Simulation summary

| Formula | Symmetry | System | measured | Theory | Remark | Result |
|---|---|---|---|---|---|---|
| NaMoO3F | P21/m | - | - | DFT (r2SCAN) | - | computed lowest direct bandgap 3.632 eV |
| (010)-oriented TlHClBr surface | Cm | d_slab = 7.5 Å | - | HLE17 | - | computed lowest direct bandgap 4.364 eV |
| AuCoS2 | P63/mmc | - | - | DFT (r2SCAN) | - | computed lowest direct bandgap 1.179 eV |
| MoSSe | R3m | sheet, 1 layer | - | MS1 | - | computed lowest direct bandgap 1.740 eV |
| Fr2HgF2Cl2 | I4/mmm | - | - | r²SCAN+D3(BJ)-ATM | - | computed lowest direct bandgap 3.702 eV |
| Sr2OTe | Cmcm | - | - | hybrid DFT (HSE06) | - | computed lowest direct bandgap 2.292 eV |
| InGaTe3 | Cc | (010) surface, 12.8 Å film | - | hybrid DFT (HSE06) | - | computed lowest direct bandgap 1.637 eV |
| (010)-oriented AgCdGaTe3 surface | Cm | d_slab = 6.7 Å | - | HISS+SOC | - | computed lowest direct bandgap 2.020 eV |
| (010)-oriented SnGeBi2Se5 surface | Cm | d_slab = 11.6 Å | - | hybrid DFT (HSE06) | - | computed lowest direct bandgap 1.533 eV |
| wolframite-type MgMoO4 | P2/c | (001) surface, 7.3 Å film | bulk MgMoO4 (C2/m): band gap 4.97 eV (single crystal, optical absorption edge) | hybrid DFT (HSE06) | - | computed lowest direct bandgap 4.147 eV |
| (100)-oriented HgZn4STe4 surface | Imm2 | d_slab = 8.5 Å | - | r²SCAN+D3(BJ) | - | computed lowest direct bandgap 1.950 eV |
| (11-20)-oriented InAlNSb surface | P3m1 | d_slab = 7.8 Å | - | hybrid DFT (HSE06) | - | computed lowest direct bandgap 0.446 eV |
| (100)-oriented CsGaH4 surface | Pnma | d_slab = 4.9 Å | - | vdW-DF-cx | doubtful: the cells may differ in a second way, such as a distortion that only some of them made, so their differences needn't come from the stated change | computed lowest direct bandgap 5.435 eV |
| MgCN2 (magnesium cyanamide) | P63/mmc | (11-20) face, d_slab = 4.9 Å | - | WC | - | computed lowest direct bandgap 3.046 eV |
| (100)-oriented Sr2CuGaO3S surface | P4/nmm | d_slab = 7.7 Å | bulk Sr2CuGaO3S (P4/nmm): band gap 2.43 eV (powder, diffuse reflectance) | HSE12 | - | computed lowest direct bandgap 1.592 eV |
| SnI2O6F2 | P21 | sheet, 2 layers | bulk SnI2O6F2 (P21): band gap 4.08 eV | HISS | - | computed lowest direct bandgap 5.672 eV |
| SnGe4Te5 | Cm | - | - | HSE06@PBE | - | computed lowest direct bandgap 0.439 eV |
| (110)-oriented Ba2Bi2S5 surface | C2/m | d_slab = 9.7 Å | - | r²SCAN+SOC | - | computed lowest direct bandgap 1.339 eV |
| Mg2SSe | Pmmn | (010) surface, 5.3 Å film | - | hybrid DFT (HSE06) | - | computed lowest direct bandgap 3.469 eV |
| Na5InO4 | Pmmn | (100) surface, 11.0 Å film | - | DFT (r2SCAN) | - | computed lowest direct bandgap 1.889 eV |
| (11-20)-oriented AgF2H surface | R-3m | d_slab = 3.7 Å | - | revTPSS | - | computed lowest direct bandgap 2.689 eV |
| (100)-oriented HgZnSeTe surface | Pmn21 | d_slab = 4.3 Å | - | r²SCAN+SOC | - | computed lowest direct bandgap 1.992 eV |
| InGaAl2O6 | C2/c | - | - | DFT (r2SCAN) | - | computed lowest direct bandgap 2.483 eV |
| ZrSeHI | R3m | freestanding sheet, 1 layer thick | - | HSE06+D3(BJ) | - | computed lowest direct bandgap 2.640 eV |
| Rh2S3 (rhodium sesquisulfide) | Pbcn | - | band gap 0.8 eV (300 K, thermal activation) | DFT (r2SCAN) | - | computed lowest direct bandgap 0.459 eV |
| (100)-oriented MgPb4Se5 surface | C2/m | d_slab = 12.2 Å | - | HSEsol | - | computed lowest direct bandgap 1.511 eV |
| MgAg2GeSe4 | I-4 | - | - | HISS | - | computed lowest direct bandgap 1.877 eV; hole effective mass (harmonic mean over directions) 0.429 m0 |
| PdTl2Cl6 | Fm-3m | - | - | DFT (PBEsol) | - | computed lowest direct bandgap 0.930 eV |
| Bi2Se2Te | R3m | - | Bi2Se2Te (alloy, R-3m): band gap 0.25 eV (ARPES at 10-80 K) | LDA (VWN) | - | computed lowest direct bandgap 0.393 eV |
| (110)-oriented Ba4SbBr5 surface | C2/m | d_slab = 14.2 Å | - | hybrid DFT (HSE06) | - | computed lowest direct bandgap 2.091 eV |
| (110)-oriented InGaNAs surface | Pmc21 | d_slab = 6.6 Å | - | N12 | - | computed lowest direct bandgap 1.183 eV |
| (110)-oriented half-Heusler VRuSb surface | - | d_slab = 10.6 Å | - | hybrid DFT (HSE06) | - | computed lowest direct bandgap 0.756 eV |